When CdTe (F-43m) is measured, the electron mass is 0.11 m_e (zincblende, 300 K). We ran rSCAN on zinc-blende CdTe (F-43m) and found that its mean electron mass is 0.09 electron masses. In experiments on unstrained In0.5Ga0.5As (alloy, F-43m), the band gap is 0.75 eV. We ran PBE0 on ordered In<sub>0.5</sub>Ga<sub>0.5</sub>As (P3m1) ((0001)-plane biaxial strain: -1.6%) and found that its theoretical smallest direct gap is 1.048 eV. When AuYNa<sub>2</sub>Cl<sub>6</sub> (Fm-3m) (under 4 GPa) is calculated with PBE, the volume is 27.0 Å³ per atom. In the lab, unstrained Ge (4-layer polytype, P63/mmc) shows a highest zone-centre phonon of 299 cm⁻¹ (powder, Raman). When hexagonal-diamond Ge (P63/mmc) (-2.25% uniaxial strain along [11-20], other dimensions held) is calculated with GFN1-xTB (tight binding) (remark: without LO-TO splitting), the top optical phonon is 245 cm⁻¹. We ran PBEsol on ordered NaGeCl<sub>1.5</sub>Br<sub>1.5</sub> (P-4m2) (remark: doubtful: the gap is so narrow that the bands may be inverted) and found that its hole mass (harmonic mean over directions) is 0.021 m_e. When BiSnSbS<sub>4</sub> (R3m) is calculated with rev-vdW-DF2, the energy of formation is -0.43 eV per atom. We ran PBEsol on antifluorite Na<sub>2</sub>Se (+2% strain along [001], no Poisson relaxation) and found that its energy relative to the unstrained cell is 1.341 meV/atom and its uniaxial stress, positive in tension is 0.901 GPa. When CoSiC (F-43m) is calculated with PBEsol, the density is 5.408 g/cm³, the mean distance to the nearest neighbour is 2.145 Å, the lattice constant a is 4.955 Å and the mean distance from the Co site to its 8 nearest neighbours is 2.145 Å. We ran PBE on SnSi<sub>2</sub>O<sub>6</sub> (C2) and found that its mean electron mass is 0.61 electron masses. In experiments on WO3 (P21/c), the band gap is 2.7 eV. We ran HSE06@PBE on WO<sub>3</sub> (P-42<sub>1</sub>m) and found that its theoretical band gap is 2.89 eV. We ran r2SCAN on Ni<sub>2</sub>FeO<sub>4</sub> (Fd-3m) and found that its largest spin moment on one atom is 3.890 μB. We ran PBEsol on ZrTi4N5 (R-3m) (+1.6% biaxial strain in the (0001) plane) and found that its density of states within about 0.2 eV of the Fermi level is 0.392 states/eV per atom. When Ti3VO8 (Cmmm) (+2.4% biaxial strain in the (001) plane) is calculated with MACE-MPA-0 (machine-learned potential), the volume is 11.0 Å³ per atom. When Fe7CoMnNi5 (P4mm) is calculated with PET-OMat-S (machine-learned potential), the elastic constant C44 is 119.6 GPa, the Poisson's ratio (Hill average) is 0.260, the longitudinal speed of sound in a polycrystal is 5.414 km/s, the transverse speed of sound in a polycrystal is 3.084 km/s and the elastic Debye temperature is 456.9 K. We ran HSE06@PBE on RbGeI<sub>3</sub> (Pm-3m) (at the lattice parameters of CsGeI<sub>3</sub>) and found that its theoretical band gap is 0.84 eV. When ordered W<sub>0.75</sub>Mo<sub>0.25</sub>Si<sub>2</sub> (P2/m) is calculated with PET-MAD-S 1.6 (machine-learned potential), the volume is 13.3 Å³ per atom. When ordered KTa<sub>0.5</sub>Nb<sub>0.5</sub>O<sub>3</sub> (P4/mmm) (under 10 GPa) is calculated with SevenNet-0 (machine-learned potential), the volume is 12.6 Å³ per atom. We ran PBE0@PBE on CaLiHGeO<sub>4</sub> (P2<sub>1</sub>) (at the lattice parameters of LiCaHSiO<sub>4</sub>) and found that its theoretical band gap is 6.84 eV. We ran PET-OMat-S+D3(BJ) (machine-learned potential) on Al<sub>2</sub>S<sub>3</sub> (P-3m1) and found that its elastic constant C44 is 12.22 GPa and its Poisson's ratio (Hill average) is 0.257. We ran PBEsol on Hf<sub>2</sub>PbBaO<sub>6</sub> (P4/mmm) ((001)-plane biaxial strain: -0.8%) and found that its energy relative to the unstrained cell is 2.473 meV/atom and its mean in-plane stress, positive in tension is -3.315 GPa. We ran r2SCAN on Ni6MgAlC2 (P4/mmm) and found that its density of states within about 0.2 eV of the Fermi level is 0.524 states/eV per atom. When CsKSnF6 (P3m1) (on the lattice of CsRbSnF6) is calculated with PBEsol, the mean distance to the nearest neighbour is 2.203 Å and the mean distance from the K site to its 12 nearest neighbours is 3.128 Å. We ran PBE on In<sub>2</sub>Zn<sub>2</sub>CdO<sub>6</sub> (R3m) and found that its mean electron mass is 0.12 electron masses. We ran PBEsol on Ga<sub>3</sub>PAs<sub>2</sub> (P3m1) and found that its volume is 21.8 Å³ per atom. We ran PBE on ordered AlP<sub>0.5</sub>As<sub>0.5</sub> (P-4m2) ([100]–[001] shear strain: +1.5%) and found that its mean distance to the nearest neighbour is 2.412 Å, its shortest distance from As to its first shell of neighbours is 2.455 Å and its longest distance from As to its first shell of neighbours is 2.470 Å. We ran SevenNet-0 (machine-learned potential) on CuNiLi<sub>2</sub>O<sub>4</sub> (Imma) and found that its energy relative to the I-4m2 structure is 15.40 meV/atom. We ran PBE on AgPt (R-3m) (at the lattice parameters of PtCu) and found that its mean distance to the nearest neighbour is 2.671 Å and its mean distance from the Ag site to its 12 nearest neighbours is 2.707 Å. When ZnLiF<sub>3</sub> (Cmcm) (under 16 GPa) is calculated with PBE, the lattice constant a is 2.791 Å, the lattice constant b is 9.099 Å, the lattice constant c is 7.142 Å, the density is 4.736 g/cm³, the mean distance to the nearest neighbour is 1.975 Å and the shortest distance from F to its first shell of neighbours is 1.938 Å. We ran HSE06@PBE on SnRbCsClI<sub>5</sub> (Imm2) and found that its theoretical band gap is 1.09 eV. When PdK2O2 (Immm) is measured, the density is 4.436 g/cm³ (X-ray density, X-ray diffraction) and a = 8.523, b = 6.089, c = 3.119 Å (X-ray diffraction, on the paper's own axes). We ran PBEsol on PdK<sub>2</sub>O<sub>2</sub> (Immm) and found that its density is 4.261 g/cm³, its mean distance to the nearest neighbour is 2.259 Å, its lattice constant a is 3.154 Å, its lattice constant b is 5.263 Å, its lattice constant c is 10.17 Å and its mean distance from the K site to its 2 nearest neighbours is 2.571 Å. We ran optB88-vdW on LiPdAl2 (Fm-3m) and found that its density of states within about 0.2 eV of the Fermi level is 0.226 states/eV per atom and its mean Fermi velocity is 10.73 10⁵ m/s. We ran PBE on CdNiMn<sub>2</sub> (P4/mmm) (at the lattice parameters of Mn<sub>2</sub>NiAg) and found that its density of states within about 0.2 eV of the Fermi level is 0.839 states/eV per atom, its mean Fermi velocity is 3.217 10⁵ m/s, its spin polarisation near the Fermi level is -59.68 % and its largest spin moment on one atom is 3.469 μB.